Calculated properties

r²SCAN+rVV10 gives Sr6PdP [C2/m] a palladium site moment of 0.04 μ_B.
r²SCAN+rVV10 gives cubic Br8 K1 Pu3 [Pm-3m] a plutonium site moment of 5.41 μ_B.
r2SCAN meta-GGA gives B2 MnNi [Pm-3m] a manganese site moment of 3.78 μ_B and a nickel site moment of 1.02 μ_B. As measured, MnNi (ordered, alternate (001) Ni and Mn layers) has an ordered moment of 4 μB (for Mn, neutron diffraction).
r2SCAN meta-GGA predicts that L12 Fe<sub>3</sub>Ga [Pm-3m] has an iron site moment of 2.60 μ_B and a gallium site moment of -0.17 μ_B. When Fe3Ga (Fm-3m) is measured, the ordered moment is 1.5 μB (for Fe, 298 K, site A).
r²SCAN+U+rVV10 gives monoclinic Ca1 Cl6 Mn1 [C2] a manganese site moment of 3.16 μ_B.
r²SCAN+rVV10 predicts that BaSrPtAl [R3m] has a barium site moment of 0.06 μ_B, a strontium site moment of 0.04 μ_B and a platinum site moment of 0.05 μ_B.
r²SCAN+rVV10 gives monoclinic Cr1 S6 Ta2 [C2/m] a chromium site moment of 2.54 μ_B and a tantalum site moment of -0.06 μ_B.
r²SCAN+rVV10 gives MnSbSe4 [P2/m] a manganese site moment of 3.31 μ_B.
r2SCAN meta-GGA gives trigonal F6 Ir1 Ni1 [P-31c] a nickel site moment of 1.73 μ_B, an iridium site moment of 0.53 μ_B and a fluorine site moment of 0.07 μ_B.
r²SCAN+U gives BaSr2FeO5 [Immm] an iron site moment of 3.52 μ_B.
r2SCAN meta-GGA predicts that ZrMnRh2 [P4/mmm] has a zirconium site moment of -0.08 μ_B, a manganese site moment of 4.08 μ_B and a rhodium site moment of 0.37 μ_B.
r²SCAN+rVV10 predicts that tetragonal Ba1 Ge1 Sc1 [P4/nmm] has a barium site moment of 0.11 μ_B, a scandium site moment of 0.33 μ_B and a germanium site moment of -0.05 μ_B.
r²SCAN+U+rVV10 predicts that triclinic Ag1 Cr1 F6 [P-1] has a silver site moment of -0.57 μ_B and a chromium site moment of 1.58 μ_B.
r2SCAN meta-GGA predicts that CaCu5-type LaCo<sub>5</sub> has a lanthanum site moment of -0.26 μ_B.
r²SCAN+U gives WO2 [P42/mnm] a tungsten site moment of 1.01 μ_B.
r²SCAN+rVV10 predicts that TlUTe2Br [P21/m] has a uranium site moment of 2.01 μ_B and a bromine site moment of -0.04 μ_B.
r²SCAN+rVV10 gives monoclinic Cl3 F1 Np1 [C2/m] a neptunium site moment of 2.42 μ_B.
r2SCAN meta-GGA gives cubic quadruple perovskite BiMn<sub>7</sub>O<sub>12</sub> a bismuth site moment of 0.03 μ_B and an oxygen site moment of 0.03 μ_B.
r²SCAN+rVV10 gives rhombohedral F2 Ni1 Pt1 [R-3m] a nickel site moment of 1.67 μ_B, a platinum site moment of 0.50 μ_B and a fluorine site moment of 0.14 μ_B.
r2SCAN meta-GGA predicts that L12 trinickel aluminide has a nickel site moment of 0.36 μ_B and an aluminum site moment of -0.03 μ_B. As measured, it has an ordered moment of 0.075 μB (cubic Cu3Au type (L1_2), for Ni, magnetisation).
r²SCAN+rVV10 predicts that monoclinic La4 N1 Ru1 [C2/m] has a ruthenium site moment of 0.07 μ_B.
r2SCAN meta-GGA predicts that orthorhombic Cl5 O2 U2 [Cmmm] has a uranium site moment of 1.23 μ_B and an oxygen site moment of -0.07 μ_B.
r²SCAN+U+rVV10 gives monoclinic Cl6 Mn1 Pt1 [C2] a manganese site moment of 4.47 μ_B.
r2SCAN meta-GGA gives quadruple perovskite CaCu<sub>3</sub>Mn<sub>4</sub>O<sub>12</sub> a copper site moment of -0.60 μ_B and a manganese site moment of 2.42 μ_B.